compound & space group & system & method & remark & calculated band gap [eV] & experiment \\
\hline
GaAlAs2 & #8 & uniaxial ε_[100] = +1.6%, ε⊥ = 0 & PW91 & - & 0.97 & - \\
bixbyite In2O3 & #206 & - & mBJ & - & 3.06 & band gap 2.72 eV (single crystal, indirect, optical absorption) \\
HfSSe & #160 & - & HSE06@PBE & - & 1.09 & - \\
cubic In2Ge2O7 & - & - & PBEsol0 & - & 3.73 & In2Ge2O7 (C2/m): band gap 4.43 eV \\
GeSiO4 & Cmmm & on the lattice of SnSiO4 & PBE & - & 1.14 & - \\
IrNi7Ge2Si6 & #6 & biaxial ε∥ = +3%, (001) plane & PBE & - & 0.00 & - \\
ScB3N4 & #25 & lattice fixed to that of AlB3N4 & PBE+D3(BJ) & - & 0.00 & - \\
RuCoNi & #107 & - & PBEsol & - & 0.00 & - \\
HfSn3S7Se & #6 & uniaxial [100] strain of -1% & B3LYP & doubtful: the step to a band edge, which was taken from another method's bands, may not hold here & 1.02 & - \\
CdNb2Se6 & #136 & - & PBEsol & - & 0.00 & - \\
MgLiBi & F-43m & - & PBE & - & 0.00 & band gap 0.4 eV (antifluorite type) \\
SnPbO3 & Amm2 & - & B3LYP & - & 3.17 & SnPbO3 (Fd-3m): band gap 2.8 eV (powder, UV-vis diffuse reflectance) \\
LuOCl & #129 & - & LDA & - & 4.92 & - \\
Ca3WO6 & #148 & biaxial ε∥ = +2%, (0001) plane & r2SCAN+rVV10 & - & 3.56 & unstrained Ca3WO6 (P21/c): band gap 3.6 eV (powder, diffuse reflectance) \\
LiAsF6 & #148 & - & PBE+D3 & - & 4.67 & - \\
Ca4GeN4 & #14 & biaxial ε∥ = -1.5%, (010) plane & HSE06 & - & 2.50 & - \\
HfTaC2 & #123 & - & WC & - & 0.00 & - \\
Y4Sb2S3 & #215 & - & r2SCANh & - & 0.59 & - \\
MgZnO2 & #187 & uniaxial [0001] strain of +0.8% & HSE06@PBE & - & 3.03 & Mg0.5Zn0.5O (alloy): band gap 4.5 eV (film) \\
HfCoNiSi2 & #5 & - & r2SCAN & - & 0.00 & - \\
W3AlC2 & P63/mmc & -0.8% uniaxial strain along [0001] & LDA & - & 0.00 & - \\
rhombohedral KNbO3 & #160 & - & vdW-DF-C09 & - & 1.86 & - \\
ZnSe & - & biaxial ε∥ = -1.5%, (001) plane & GW (G₀W₀@PBEsol) & - & 2.07 & unstrained ZnSe (zincblende, F-43m): band gap 2.7 eV (298 K) \\
FeBr2 & - & sheet, on the lattice of CuBr2 & PBE & - & 0.00 & - \\